Ca3Pd2 (P4/mbm), neutral Ca vacancy (4-fold site), 30-atom cell
functional: MS0
density of states within about 0.4 eV of the Fermi level: 0.442 states/eV per atom

monoclinic YNbO₄ (P2/c), Zr_{Nb}, site fraction 1/4
functional: r2SCAN
lattice constant a: 5.150 Å
lattice constant b: 5.417 Å
lattice constant c: 5.317 Å
mean distance from the doped site to its 4 nearest neighbours: 2.023 Å
change in volume per atom: 0.806 %

Cr₂GaC MAX phase (P6₃/mmc)
functional: AM05
density of states within about 0.4 eV of the Fermi level: 0.930 states/eV per atom

rhombohedral RuCoNi₂ (R3̄m), (112̄0) slab, 3.8 Å slab
functional: HSE06
density of states within about 0.2 eV of the Fermi level: 0.318 states/eV per atom
spin polarisation near the Fermi level: -25.73 %
largest spin moment on one atom: 2.283 μB

Hf2TiCu4Si4 (Immm)
functional: r2SCAN
energy of formation: -0.5 eV per atom

orthorhombic Cu₃PSe₄ (Pmn2₁)
functional: PBEsol
remark: doubtful
computed widest gap near the Fermi level: 0.269 eV
experiment: band gap 1.35 eV (optical band gap)

rhombohedral BaLaPSe (R3m)
functional: HLE17
computed band gap: 1.4 eV

tetragonal Hf₄RuRh₃ (I4/mmm), Nb_{Hf}, site fraction 1/16
functional: LDA
density of states within about 0.4 eV of the Fermi level: 0.825 states/eV per atom

monoclinic Hf₄Zr₃C₇ (Cm), N_{C} (site 4 of 7), site fraction 1/21
functional: PBEsol
density of states within about 0.4 eV of the Fermi level: 0.154 states/eV per atom

CoPt, (001)-cut slab, with a thickness of about 7 Å
functional: r2SCAN
work function: 5.3 eV

tetragonal UCoP₂ (P4/nmm)
functional: PBEsol
volume: 15 Å³ per atom

AlBNP (Pmc21), neutral Al vacancy, 64-atom cell
functional: PBEsol
remark: doubtful: the cell isn't fully relaxed
net spin moment of the cell: 1.093 μB
largest spin moment on one atom: 0.205 μB

cubic YScRhNi (F4̄3m), Nb_{Sc}, site fraction 1/8
functional: PBEsol
substitution energy: 1.4 eV

Ca2ZnSi (Fm-3m)
functional: PET-OMat-S (machine-learned potential)
volume: 24 Å³ per atom

monoclinic NbSn₂Te₃SSe₂ (Cm)
functional: HSE06+D3(BJ)
density of states within about 0.4 eV of the Fermi level: 0.207 states/eV per atom

NaAuI4O12 (P1), Ti substituting for I (site 2 of 4), 1 in 8
functional: r2SCAN
computed gap between filled and empty levels: 0.769 eV

Ag7Al3 (Pmm2), (110) surface, 9.4 Å film
functional: HSE06
remark: doubtful: it includes the strain energy of another functional's geometry
surface energy: 0.7 J/m²

hexagonal ScNb₂B₆ (P6/mmm), (101̄0) slab, 9.3 Å slab
functional: r2SCAN
mean distance to the nearest neighbour: 1.994 Å
distance between the film's outermost nuclei: 7.726 Å
shortest distance between two atoms: 1.768 Å

tetragonal LiAgGa₂S₄ (I4̄), v_{Ag}⁰, calculated in a cell of 32 atoms
functional: r2SCAN
computed widest gap near the Fermi level: 2.740 eV
computed gap between filled and empty levels: 0.000 eV

hexagonal BaAu₃Bi₃ (P6₃/m), (0001) slab, 7.2 Å slab
functional: HSE06
remark: doubtful: it includes the strain energy of another functional's geometry
surface energy: 0.3 J/m²

rhombohedral InNiO₃ (R3c), (112̄0) slab, 7.8 Å slab
functional: PBEsol
net moment: 0.2 μB per atom

Ru3Ga2Al (Cmmm), (100) surface, 6.3 Å film
functional: PBEsol
density of states within about 0.2 eV of the Fermi level: 1.053 states/eV per atom

trigonal SrLaZn₂Si₂ (P3̄m1)
functional: WC
lowest optical phonon at the zone centre (negative if imaginary): 100.4 cm⁻¹

tetragonal Nb₄NiGa (P4/mcc), v_{Ga}⁰, calculated in a cell of 24 atoms
functional: r2SCAN
mean outward shift of the defect site's first shell of neighbours: -0.032 Å
largest shift of a host atom: 0.083 Å